Simulation summary

CoPt7 (space group No. 225), (001)-layered antiferromagnetic order / DFT-PBEsol / volume: 15 A^3/atom
TiSi4C5 (space group No. 160), uniaxial [1-100] strain of +1% / DFT-r2SCAN / volume: 11 A^3/atom
Li3NpSe4 (space group Fmmm) / DFT-PBEsol / volume: 21 A^3/atom
U4B3C5 (space group No. 25), uniaxial [100] strain of +2.4% / DFT-PBEsol / volume: 11 A^3/atom
C7H10O5 (space group No. 4) / r²SCAN+D3(BJ) / volume: 9 A^3/atom; vs experiment: volume = 8.64 Å³/atom (293 K, diffraction)
RhBiSe (space group No. 198), (111) in-plane biaxial strain of +3% / DFT-r2SCAN / volume: 22 A^3/atom
MgAg2GeSe4 (space group P1) / PET-MAD-S 1.6 (machine-learned potential) / volume: 26 A^3/atom
InGa3Al4N8 (space group No. 160) / DFT-r2SCAN / volume: 11 A^3/atom